tetragonal SrHfO3 (space group #140); PW91; calculated smallest valence-to-conduction band gap at the same k-point: 4.149 eV; vs experiment: SrHfO3 (Pnma): band gap = 6.1 eV (film, spectroscopic ellipsometry)
otavite (CdCO3) (space group R-3c), +4.5% biaxial strain in the (0001) plane, other dimensions held; HSE06@PBE; calculated smallest valence-to-conduction band gap at the same k-point: 4.947 eV
K2NiF4-type Ba2SnO4, biaxial ε_∥ = -1.2%, (001) plane; GLLB-SC; calculated smallest valence-to-conduction band gap at the same k-point: 5.290 eV
orthorhombic BaH2; HSE06@PBE; calculated smallest valence-to-conduction band gap at the same k-point: 4.439 eV
cubic perovskite PbSnO3; DFT (LDA); calculated smallest valence-to-conduction band gap at the same k-point: 1.871 eV; vs experiment: PbSnO3 (Fd-3m): band gap = 2.8 eV (powder, UV-vis diffuse reflectance)
C2 K2 Pd1 (space group #164); GW (G0W0 from LDA); calculated smallest valence-to-conduction band gap at the same k-point: 2.004 eV; vs experiment: smallest direct gap = 2.55 eV (powder, diffuse reflectance)
Al3AsSb2 (space group P3m1), -3% uniaxial strain along [11-20]; DFT-PBE (remark: doubtful: the gap is so narrow that the bands may be crossed or inverted); calculated smallest valence-to-conduction band gap at the same k-point: 0.049 eV
Hf1 O4 Zr1 (space group #119), +3% shear deformation between [110] and [001]; vdW-DF-cx; calculated smallest valence-to-conduction band gap at the same k-point: 4.275 eV
α-Ga2O3 (space group R-3c), +2.4% biaxial strain in the (0001) plane; HSE06@PBE; calculated smallest valence-to-conduction band gap at the same k-point: 4.083 eV; vs experiment: unstrained Ga2O3 (corundum, R-3c): smallest direct gap = 5.32 eV
GeSi2 (space group P-3m1), +2.4% biaxial strain in the (0001) plane; GW (G0W0 from PBE); calculated smallest valence-to-conduction band gap at the same k-point: 1.155 eV
Si3Ge3N8 (space group Pm), +1% biaxial strain in the (001) plane; DFT-PBE; calculated smallest valence-to-conduction band gap at the same k-point: 3.053 eV
orthorhombic tridymite (SiO2) (space group #20), biaxially strained by -2.4% in the (100) plane, cell otherwise fixed; DFT-PBE; calculated smallest valence-to-conduction band gap at the same k-point: 6.347 eV; vs experiment: unstrained SiO2 (P42/mnm): optical gap = 8.75 eV (single crystal, 290 K, optical absorption threshold)
Cs1 F3 Mg1 (space group #221); GW (G0W0 from PBE); calculated smallest valence-to-conduction band gap at the same k-point: 10.22 eV
Cd2 Ge1 O6 Si1 (space group #146); DFT-HSE06; calculated smallest valence-to-conduction band gap at the same k-point: 3.904 eV
Mg2CdZn2Se5 (space group Imm2); r2SCAN+D3(BJ)-ATM; calculated smallest valence-to-conduction band gap at the same k-point: 2.041 eV
B2 Cd2 O5 (space group #2), biaxial ε_∥ = +1.5%, (010) plane; DFT-HSE06; calculated smallest valence-to-conduction band gap at the same k-point: 4.051 eV